BO₂N, nanosheet, uniaxial strain of +1% in the sheet plane, transverse to the shortest primitive vector
functional: SevenNet-0 (machine-learned potential)
remark: without LO-TO splitting
ω_max(Γ): 1039 cm^-1

SnGeSi₂O₈ (Pmmm, no. 47)
functional: MACE-MPA-0 (machine-learned potential)
remark: without LO-TO splitting
ω_max(Γ): 883 cm^-1

fluorite-type PtAl2 (Fm-3m), +2% biaxial strain in the (001) plane
functional: GGA-PBEsol
remark: without LO-TO splitting
ω_max(Γ): 320 cm^-1

Pd₂Ag₃ (P4/mmm, no. 123)
functional: PET-OMat-S (machine-learned potential)
remark: without LO-TO splitting
ω_max(Γ): 175 cm^-1

InGaN₂ (P4̄m2, no. 115), ε_biax = -3% in the (001) plane, all other strains zero
functional: GFN1-xTB (tight binding)
remark: without LO-TO splitting
ω_max(Γ): 475 cm^-1

rock-salt hafnium(III) nitride
functional: GGA-PBE
remark: without LO-TO splitting
ω_max(Γ): 486 cm^-1

Fe₂CoPd (P4/mmm, no. 123)
functional: GGA-PBEsol
remark: without LO-TO splitting
ω_max(Γ): 264 cm^-1

Mg₂OsH₆ (Fm3̄m, no. 225), ε_biax = +3% in the (111) plane, all other strains zero
functional: GGA-PBEsol
remark: without LO-TO splitting
ω_max(Γ): 2062 cm^-1

L12 Ni₃Pt
functional: PET-OMat-S (machine-learned potential)
remark: without LO-TO splitting
ω_max(Γ): 255 cm^-1

CaCdAsI (P6̄m2, no. 187)
functional: MACE-MPA-0 (machine-learned potential)
remark: without LO-TO splitting
ω_max(Γ): 204 cm^-1

L10-ordered MnGa
functional: CHGNet 0.3.0 (machine-learned potential)
remark: without LO-TO splitting
ω_max(Γ): 185 cm^-1

AgPd₂Au (Cmmm, no. 65)
functional: PET-OMat-S (machine-learned potential)
remark: without LO-TO splitting
ω_max(Γ): 183 cm^-1

RhPt₂ (P3̄m1, no. 164), +0.75% equibiaxial strain in (0001)
functional: CHGNet 0.3.0 (machine-learned potential)
remark: without LO-TO splitting
ω_max(Γ): 155 cm^-1

diamond (carbon), sheared by +3.6% between the [110] and [001] axes
functional: GGA-PBEsol
remark: without LO-TO splitting
ω_max(Γ): 1356 cm^-1
experiment: unstrained C (diamond, Fd-3m): highest zone-centre phonon = 1332 cm⁻¹ (single crystal, T2g, Raman)

BiSbTe₃ (Pnma, no. 62)
functional: MACE-MPA-0 (machine-learned potential)
remark: doubtful: it relaxed to a cell whose proportions differ from the given one's by over 8%; without LO-TO splitting
ω_max(Γ): 158 cm^-1
experiment: BiSbTe3 (alloy, R-3m): highest zone-centre phonon = 155.5 cm⁻¹ (Raman)

BaSrZrTiO₆ (F4̄3m, no. 216), at p = 5 GPa
functional: GGA-PBEsol
remark: without LO-TO splitting
ω_max(Γ): 839 cm^-1

Cd₂SSe (P6̄m2, no. 187), +1.2% equibiaxial strain in (0001)
functional: GGA-PBEsol
remark: without LO-TO splitting
ω_max(Γ): 207 cm^-1

In5Ga2PAs6 (R3m)
functional: SevenNet-0 (machine-learned potential)
remark: without LO-TO splitting
ω_max(Γ): 297 cm^-1

W2MoSi6 (C222), +2.4% biaxial strain in the (100) plane
functional: PET-OMat-S (machine-learned potential)
remark: without LO-TO splitting
ω_max(Γ): 387 cm^-1

tetragonal barium metatitanate, +0.75% equibiaxial strain in (001)
functional: PET-OMAD-S (machine-learned potential)
remark: without LO-TO splitting
ω_max(Γ): 507 cm^-1
experiment: unstrained BaTiO3 (tetragonal perovskite, P4mm): highest zone-centre phonon = 520 cm⁻¹ (powder, 300 K, Raman spectroscopy)

In₂SeS (R3m, no. 160)
functional: PBEsol+D3(BJ)
remark: without LO-TO splitting
ω_max(Γ): 275 cm^-1

CoSe (P63/mmc), at 3 GPa
functional: PET-OMat-S (machine-learned potential)
remark: without LO-TO splitting
ω_max(Γ): 236 cm^-1

PtPdSi (P6̄2m, no. 189), ε_biax = -1.5% in the (0001) plane, all other strains zero
functional: SevenNet-l3i5 (machine-learned potential)
remark: without LO-TO splitting
ω_max(Γ): 377 cm^-1

HfSi₅N₈ (Pm, no. 6)
functional: SevenNet-l3i5 (machine-learned potential)
remark: without LO-TO splitting
ω_max(Γ): 1049 cm^-1

MgZrN₂ (R3̄m, no. 166)
functional: GGA-PBE
remark: without LO-TO splitting
ω_max(Γ): 616 cm^-1

GaAlP2 (P3m1)
functional: GGA-PBEsol
remark: without LO-TO splitting
ω_max(Γ): 438 cm^-1

TiSSe, nanosheet
functional: SevenNet-0 (machine-learned potential)
remark: without LO-TO splitting
ω_max(Γ): 346 cm^-1

Co₃Cu₃Sn₂ (R3m, no. 160)
functional: PET-OMat-S (machine-learned potential)
remark: without LO-TO splitting
ω_max(Γ): 225 cm^-1

Mg2ZnO3 (P-6m2), +2.4% uniaxial strain along [1-100], other dimensions held
functional: GGA-PBE
remark: without LO-TO splitting
ω_max(Γ): 566 cm^-1

MoSe₂ (molybdenum(IV) selenide), nanosheet, fixed MoS₂ cell
functional: LDA
remark: without LO-TO splitting
ω_max(Γ): 369 cm^-1

L12 Pd₃Fe
functional: GGA-PBEsol
remark: without LO-TO splitting
ω_max(Γ): 225 cm^-1

Au3Bi (Fm-3m)
functional: MACE-MPA-0 (machine-learned potential)
remark: without LO-TO splitting
ω_max(Γ): 79 cm^-1